DFT results

## spinel Mn₂MgO₄ (space group I4₁/amd, #141)
r²SCAN+U results
bulk elastic modulus: 145 GPa
measured: Mn2MgO4 (tetragonal spinel, I41/amd): bulk modulus 155.1 GPa (high-pressure synchrotron powder XRD)